DFT results

cadmium metagermanate ilmenite, (0001) surface by the study of adsorption in HSE06+D4 (starting from r²SCAN's structures) (remark: at this coverage) -> E_ads(H) from HSE06+D4 0.46 eV
Ba5O(O2)4 (C2/m) by HSE -> net magnetization 0.00 μ_B/atom
Pd6PbTe (Fm-3m) by r²SCAN -> atomic volume 16.9 Å³/atom
Zn2Be3Ge2Si3N10 (Pmc21) by HSE -> calculated energy band gap 4.53 eV
GaAlGeSiSe2 (R-3m) by r²SCAN+rVV10 -> shear modulus G 24 GPa, Young's modulus 60 GPa
Ce7Ni2O16 (I4/mmm) by r²SCAN+U -> formation energy -3.31 eV/atom
ScInAl2O6 (Pmc21) by r²SCAN -> calculated energy band gap 4.34 eV
Bi2Si3O9 (P63/m) by r²SCAN -> mass per unit volume 5.56 g cm⁻³, energy above the lowest-energy combination of other phases 3 meV per atom, cohesive energy 5.60 eV/atom
NaCaSbTe3 (Cm) by r²SCAN+rVV10 -> formation energy -0.97 eV/atom
Li3Zr12O8N8 (P2/m) by r²SCAN -> bulk modulus B 131 GPa
Ac4TeSeS4 (P2/m) by r²SCAN+rVV10 -> atomic volume 31.9 Å³/atom
monoclinic Ga2S3 (Cc) by r²SCAN -> atomic volume 22.0 Å³/atom; vs measured: volume 21.34 Å³/atom (294 K, diffraction)